Computed values

When Mo4S7Se in P3m1 (-1% (0001) biaxial strain) is calculated with GFN1-xTB (tight binding) (remark: doubtful: it relaxed to a cell whose proportions differ from the given one's by over 8%), the calculated band gap is 0.60 eV.

When Zr2SrBaO6 in Fm-3m (external pressure of 16 GPa) is calculated with vdW-DF, the calculated band gap is 3.50 eV.

When MoSeS in C2/m (+2% (100) biaxial strain) is calculated with HSE06@PBE, the calculated band gap is 1.16 eV. Measurements on MoSeS (P3m1) find a band gap of 1.96 eV (film, 1 layer, 13 K, scanning tunnelling spectroscopy).

We ran HSE06@PBE on SbI3Cl8 in P-1 (ε_[100] = -0.5%, uniaxial) and found that its calculated band gap is 1.80 eV.

We ran WC on Ru3PbO8 in C2/m (ε_[001] = -3%, uniaxial) and found that its calculated band gap is 0.00 eV.

We ran HSE06@PBE on rock-salt AlN (+2% (111) biaxial strain) and found that its calculated band gap is 5.36 eV. When unstrained AlN (phase not stated) is measured, the band gap is 6.2 eV (298 K, second group's measurement, ±0.1 eV, optical absorption).

We ran HSE on Sn6SSe2Te3 in C2/m (+1% (001) biaxial strain) (remark: doubtful: the step to a band edge, which was taken from another method's bands, may not hold here) and found that its calculated band gap is 0.00 eV.

When h-BN (+2% (0001) biaxial strain) is calculated with HSE06@PBE, the calculated band gap is 4.61 eV. In the lab, unstrained BN (hexagonal, P63/mmc) shows a band gap of 6.4 eV (approximate).